Calculations on CrF₄Na (No. 14) with r2SCAN yield a ΔEf of -3.10 eV per atom. With PBE, we obtain for ordered CoSe₁.₅S₇.₅ (No. 146) a ΔEf of -0.07 eV per atom. Calculations on F₆PdRu (No. 148) with r2SCAN yield an atomic volume of 13.1 Å³/atom. Calculations on phase II potassium nitrate with PBE yield an atomic volume of 17.0 Å³/atom. Experimentally, it has a volume of 15.96 Å³/atom (298 K, diffraction). With r2SCAN, we obtain for CCr₃Ge (No. 63) (nonmagnetic calculation) a mass density of 7.26 g/cm3, an E_coh per atom of 4.28 eV per atom and a N(EF) of 1.207 per eV per atom. With r2SCAN, we obtain for CrLi₃N₄Sr₂ (No. 15) an atomic volume of 12.5 Å³/atom. Calculations on Y2ScBC3 (Cmcm) with r2SCAN yield an atomic volume of 14.2 Å³/atom. With r2SCAN, we obtain for CuF₆GaK (No. 99) (bands: r2scan) a frontier d-band width of 2.19 eV, a magnitude of the largest tight-binding hopping matrix element of the frontier d bands of 0.268 eV, a number of dimensions spanned by the strong hopping paths of 2 and an energy spread of the frontier d-orbital levels of 0.50 eV. With r2SCAN, we obtain for Br₃GaGd₃ (No. 221) a shear modulus G of 32 GPa and a Young's modulus of 79 GPa. Calculations on Sb₂O₃ (antimony trioxide) (No. 11) with r²SCAN+rVV10 yield a ΔEf of -1.41 eV per atom. In the lab, Sb2O3 (phase not stated) shows a formation enthalpy of -1.434 eV/atom (291 K). Calculations on CsNiO₂ (No. 63) with r2SCAN yield a net magnetization of 0.25 Bohr magnetons per atom. Calculations on FePPt₅ (No. 123) with r2SCAN yield a maximum local magnetic moment of 3.69 μB, a saturation magnetization of 0.00 T, a modulus of the electron spin polarization P(EF) of 0.0 % and an E(lowest non-FM order) − E(FM) of -28 meV per magnetic atom. Calculations on YIn3Cl6 (P21/c) with r²SCAN+rVV10 yield an atomic volume of 29.8 Å³/atom. Calculations on I₃SrTl (No. 62) with HSE06 yield a theoretical Eg (direct) of 4.06 eV. With r2SCAN, we obtain for IK₂LaO₆ (No. 163) a mass density of 4.04 g/cm3, an E_hull (compound itself excluded from the hull) of 64 meV/atom and an E_coh per atom of 4.19 eV per atom. With r²SCAN+rVV10, we obtain for LaRhSe (No. 198) a ΔEf of -1.28 eV per atom.